First-principles data

formula  space group  case  method  remark  result  measured
Hf2Zr2Nb2C3N3  Pm  -  DFT-PBEsol  -  ΔH_f -1.38 eV/atom  -
NbSe2  P6_3/mmc  -  DFT (LDA)  doubtful: it includes the strain energy of another functional's geometry  ΔH_f -0.88 eV/atom  -
Al3BiO6  R3  -  SCAN  -  effective mass of electrons 0.62 mₑ  -
Ta3Mo3N4  P4mm  -  DFT-PBEsol  -  calculated bandgap energy 0.00 eV  -
InGaSeTe  Cm  nanosheet, 2-layer-thick film  PBE+D3(BJ)  -  average nearest-neighbour interatomic distance 2.619 angstrom; height difference Δz between the highest and lowest atoms 13.85 angstrom; mean interlayer spacing ⟨d⟩ 8.367 angstrom  -
In2GaAl2As5  R3m  (11-20) surface plane, film thickness 8.3 Å  PBE+D3(BJ)  -  EA 3.87 eV  -
Zn4Cd4S4Se3Te  Pm  -  PET-OMAD-S (machine-learned potential)  -  G_H 21.14 GPa; E_VRH 56.65 GPa; maximum zone-centre phonon frequency ω_max of the modelled cell 302.2 cm-1; energy relative to the composition-weighted average of Cd8S4Se3Te and Zn8S4Se3Te in their Pm forms 15.06 meV per atom  -
WMo2Si6  C222  -  HSE06+D3(BJ)  -  calculated minimum direct band gap 1.067 eV  -
NaMo3Se3  P6_3/m  (0001) surface plane, film thickness 11.3 Å  DFT-PBE  -  calculated bandgap energy 0.00 eV  -
MnFeCo2  Immm  -  DFT-PBE  -  ΔH_f 0.05 eV/atom  -
Nb3N5  Cmcm  (001) surface plane, film thickness 5.2 Å  DFT-PBE  -  average nearest-neighbour interatomic distance 1.931 angstrom; film thickness measured between the outermost atomic centers 4.197 angstrom; min. internuclear distance 1.869 angstrom  -
Sc3AlN4  C2/m  -  DFT-r2SCAN  -  effective mass of electrons 0.29 mₑ  -
α-V2O5  -  neutral O vacancy (Vac_O) (3-fold site), supercell size: 28 atoms  DFT-PBEsol  -  average outward displacement of the defect's nearest neighbors -0.057 angstrom; maximum atomic displacement in the host lattice 2.642 angstrom  -
HfMoAs2  Imm2  neutral O interstitial (O_i), supercell size: 36 atoms  DFT-PBEsol  -  density of states N(E) averaged over approximately E_F ± 0.4 eV 0.281 states/eV per atom  -
V2CoNiSiGe  I2_12_12_1  -  DFT-PBE  -  magnetic moment 0.14 μB/atom  -
TiSiO4  Cmmm  (010) surface, 9.5 Å film  SevenNet-0+D3(BJ) (machine-learned potential)  -  surface energy 1.41 J m⁻²  -
Mg3CdH8  Cmmm  -  DFT-PBEsol  -  ΔH_f -0.08 eV/atom  -
MoTe2  P21/m  sheet, 2 layers  PBE+D3(BJ)  -  average nearest-neighbour interatomic distance 2.732 angstrom; height difference Δz between the highest and lowest atoms 10.86 angstrom; mean interlayer spacing ⟨d⟩ 6.741 angstrom  -
InAl2Sb3  Imm2  (100) surface, 4.4 Å film  DFT-r2SCAN  -  surface energy 0.48 J m⁻²  -
KYF4  -  (11-20) slab, thickness: approx. 8 Å, indexing: ordered cell, substitution: Rb for outermost K  DFT-r2SCAN  -  EA 0.68 eV  -
TiN  -  -  DFT (LDA)  doubtful: it includes the strain energy of another functional's geometry  ΔH_f -2.19 eV/atom  formation enthalpy -337.9 kJ/mol (fcc metal lattice, 298 K)
TaMoS4  C2/m  nanosheet, 1L nanosheet  DFT (LDA)  doubtful: it includes the strain energy of another functional's geometry  ΔH_f -1.18 eV/atom  -
Ge3Si5  R3m  neutral Ge vacancy (VGe) (site 3 of 3), 32-site supercell, μ_Ge at the Ge-rich limit  DFT-PBEsol  doubtful  formation energy 3.14 eV  -
GaSb  -  (110) surface plane, film thickness 4.3 Å  WC  -  E_vac − E_VBM 4.82 eV  ionisation energy 4.76 eV (single crystal, (110) face, photoelectric threshold)
GaAl3O6  R3  neutral Ga-on-Al antisite (site 1 of 3), 40-atom cell  DFT (LDA)  -  calculated largest energy gap near the Fermi level 4.191 eV; calculated energy of the lowest unoccupied state relative to the highest occupied state 4.191 eV  GaAl3O6 (alloy, R-3c): band gap 7.88 eV (film, XPS energy-loss onset)
zinc-blende BP  -  neutral P vacancy (VP), supercell size: 54 atoms  PBE+D3(BJ)  doubtful  net spin magnetization integrated over the cell 0.045 μB; highest spin moment of any atom 0.004 μB  -
Pb2TeS  P4/mmm  neutral Te-on-S antisite (TeS), supercell size: 32 atoms  DFT-PBEsol  -  average outward displacement of the defect's nearest neighbors 0.142 angstrom; maximum atomic displacement in the host lattice 0.156 angstrom  -
rhombohedral Al4C3  R-3m  Si substituting for Al (site 1 of 2), 1 in 16  DFT-r2SCAN  -  a-axis lattice constant 3.325 angstrom; unit-cell parameter c 24.76 angstrom; average nearest-neighbor distance at the 4-coordinate dopant site 1.914 angstrom; volume change per atom -1.235 %  -
TaNbP2  Imm2  (100) surface plane, film thickness 8.3 Å  PET-OMat-S (machine-learned potential)  -  surface energy 2.59 J m⁻²  -
In3GaN4  P3m1  neutral Ga vacancy (VGa), supercell size: 32 atoms  DFT-PBE  -  net spin magnetization integrated over the cell 2.996 μB; highest spin moment of any atom 0.494 μB  -
KLi2PS4  I-42m  neutral S-on-P antisite, 32-atom cell, from the pure elements  DFT-r2SCAN  -  formation energy 3.89 eV  -
PtPdSi2  Pmn21  Ga substituting for Si (site 2 of 2), 25% Ga  DFT-PBEsol  -  a-axis lattice constant 3.513 angstrom; lattice parameter b 5.589 angstrom; unit-cell parameter c 6.068 angstrom; average nearest-neighbor distance at the 8-coordinate dopant site 2.625 angstrom; volume change per atom 1.177 %  -